First-principles data

At the DFT-PBEsol level, hexagonal MgCo6Ge6 (space group P6/mmm, #191) (under biaxial strain of -0.5% in the (10-10) plane) shows a lattice parameter c of 7.586 angstrom, a density ρ of 8.264 g/cm^3, a mean NN distance of 2.407 angstrom, a shortest bond length from Ge to its first coordination sphere of 2.379 angstrom, a longest Ge bond length in the first coordination shell of 2.586 angstrom and a perpendicular strain ε_⊥ along the (10-10) normal of 0.318 %. In experiments on unstrained MgCo6Ge6 (P6/mmm), a = 5.071, c = 7.745 Å (diffraction).
At the DFT-PBE level, rhombohedral Cs4InNbBr12 (space group R-3m, #166) (uniaxially strained by -0.8% along [11-20]) shows a lattice parameter c of 39.34 angstrom, a density ρ of 3.903 g/cm^3, a mean NN distance of 2.864 angstrom, a shortest bond length from Br to its first coordination sphere of 2.546 angstrom, a longest Br bond length in the first coordination shell of 2.736 angstrom and an average transverse strain of 0.231 %.
At the DFT-PBE level, tetragonal LiAgClBr (space group P4/mmm, #123) (under biaxial strain of -2.4% in the (100) plane) shows a lattice parameter c of 5.472 angstrom, a density ρ of 4.445 g/cm^3, a mean NN distance of 2.736 angstrom, a shortest bond length from Li to its first coordination sphere of 2.736 angstrom, a longest Li bond length in the first coordination shell of 2.805 angstrom and a perpendicular strain ε_⊥ along the (100) normal of 2.889 %.
At the DFT-r2SCAN level, tetragonal CaO2 (space group I4/mmm, #139) (remark: doubtful) shows a lattice parameter c of 6.734 angstrom. Measurements on CaO2 (I4/mmm) find a = 3.55, c = 5.92 Å (C11).
At the DFT-PBE level, rhombohedral Pb2SSe (space group R-3m, #166) (under biaxial strain of +2.4% in the (10-10) plane) shows a lattice parameter c of 21.66 angstrom, a density ρ of 7.443 g/cm^3, a mean NN distance of 3.039 angstrom, a shortest bond length from Se to its first coordination sphere of 3.111 angstrom, a longest Se bond length in the first coordination shell of 3.131 angstrom and a perpendicular strain ε_⊥ along the (10-10) normal of -2.092 %.
According to PBE+D3(BJ), WS2 (space group P63/mmc) (-1.2% uniaxial strain along [11-20]) has a lattice parameter c of 12.14 angstrom, a density ρ of 7.953 g/cm^3, a mean NN distance of 2.402 angstrom, a shortest bond length from W to its first coordination sphere of 2.402 angstrom, a longest W bond length in the first coordination shell of 2.411 angstrom and an average transverse strain of 0.198 %. In the lab, unstrained WS2 (P63/mmc) shows a density of 7.51 g/cm³. In the lab, unstrained WS2 (tungstenite, P63/mmc) shows a = 3.154, c = 12.362 Å.
According to DFT-PBEsol, trigonal AuNiPdSb (space group P3m1, #156) (remark: doubtful) has a lattice parameter c of 5.593 angstrom.
At the DFT-PBEsol level, tetragonal Cu2ZnHfS4 (space group I-4, #82) (uniaxially strained by -1% along [110]) shows a lattice parameter c of 10.88 angstrom, a density ρ of 5.400 g/cm^3, a mean NN distance of 2.299 angstrom, a shortest bond length from Cu to its first coordination sphere of 2.279 angstrom, a longest Cu bond length in the first coordination shell of 2.283 angstrom and an average transverse strain of 0.372 %.
According to DFT-PBE, Ni3S2 (space group R32) (+2.4% biaxial strain in the (11-20) plane) has a lattice parameter c of 7.302 angstrom, a density ρ of 5.759 g/cm^3, a mean NN distance of 2.251 angstrom, a shortest bond length from Ni to its first coordination sphere of 2.247 angstrom, a longest Ni bond length in the first coordination shell of 2.588 angstrom and a perpendicular strain ε_⊥ along the (11-20) normal of -2.105 %. As measured, unstrained Ni3S2 (heazelwoodite, rhombohedral, R32) has a = 5.746, c = 7.134 Å. As measured, unstrained Ni3S2 (heazlewoodite, rhombohedral, R32) has a density of 5.867 g/cm³ (298 K).
At the DFT-PBEsol level, Sr2TiNbO6 (space group P4/mmm) (+1.5% uniaxial strain along [100]) shows a lattice parameter c of 7.900 angstrom, a density ρ of 5.461 g/cm^3, a mean NN distance of 2.124 angstrom, a shortest bond length from Ti to its first coordination sphere of 1.966 angstrom, a longest Ti bond length in the first coordination shell of 2.009 angstrom and an average transverse strain of -0.294 %.
At the DFT-PBEsol level, hexagonal Hf7ZrN8 (space group P-6m2, #187) (under biaxial strain of +2% in the (10-10) plane) shows a lattice parameter c of 21.98 angstrom, a density ρ of 12.85 g/cm^3, a mean NN distance of 2.245 angstrom, a shortest bond length from N to its first coordination sphere of 2.237 angstrom, a longest N bond length in the first coordination shell of 2.311 angstrom and a perpendicular strain ε_⊥ along the (10-10) normal of -1.042 %.
According to DFT-PBEsol, t-HfO2 (under biaxial strain of -2.4% in the (100) plane) has a lattice parameter c of 5.008 angstrom, a density ρ of 11.12 g/cm^3, a mean NN distance of 2.058 angstrom, a shortest bond length from O to its first coordination sphere of 2.045 angstrom, a longest O bond length in the first coordination shell of 2.085 angstrom and a perpendicular strain ε_⊥ along the (100) normal of 1.956 %. Experimentally, unstrained HfO2 (phase not stated) has a density of 10.108 g/cm³ (X-ray diffraction).
At the DFT-PBEsol level, 2H-BaMnO3 (space group P63/mmc, #194) (under biaxial strain of -1% in the (10-10) plane) (remark: not the ground state) shows a lattice parameter c of 4.804 angstrom, a density ρ of 5.990 g/cm^3, a mean NN distance of 2.080 angstrom, a shortest bond length from Mn to its first coordination sphere of 1.896 angstrom, a longest Mn bond length in the first coordination shell of 1.897 angstrom and a perpendicular strain ε_⊥ along the (10-10) normal of 0.568 %. Measurements on unstrained BaMnO3 (P63/mmc) find a = 5.7, c = 4.816 Å (295 K, powder X-ray diffraction). Measurements on unstrained BaMnO3 (β, hexagonal, P63/mmc) find a density of 6.07 g/cm³ (pycnometry).
At the DFT-PBEsol level, AgBiSeTe (space group R3m) (-2.4% biaxial strain in the (11-20) plane) shows a lattice parameter c of 18.59 angstrom, a density ρ of 7.003 g/cm^3, a mean NN distance of 2.752 angstrom, a shortest bond length from Te to its first coordination sphere of 2.785 angstrom, a longest Te bond length in the first coordination shell of 2.832 angstrom and a perpendicular strain ε_⊥ along the (11-20) normal of 2.539 %.
According to DFT-r2SCAN, rhombohedral Mg6ZnO7 (space group R-3m, #166) (uniaxially strained by +1% along [11-20]) has a lattice parameter c of 50.99 angstrom, a density ρ of 4.073 g/cm^3, a mean NN distance of 2.097 angstrom, a shortest bond length from Zn to its first coordination sphere of 2.119 angstrom, a longest Zn bond length in the first coordination shell of 2.143 angstrom and an average transverse strain of -0.192 %.
According to DFT-PBE, hexagonal ScTlS2 (space group P63/mmc, #194) (under biaxial strain of +2.4% in the (10-10) plane) has a lattice parameter c of 15.37 angstrom, a density ρ of 5.353 g/cm^3, a mean NN distance of 2.765 angstrom, a shortest bond length from Tl to its first coordination sphere of 3.249 angstrom, a longest Tl bond length in the first coordination shell of 3.284 angstrom and a perpendicular strain ε_⊥ along the (10-10) normal of -1.460 %. When unstrained ScTlS2 (P63/mmc) is measured, a = 3.761, c = 14.942 Å (powder).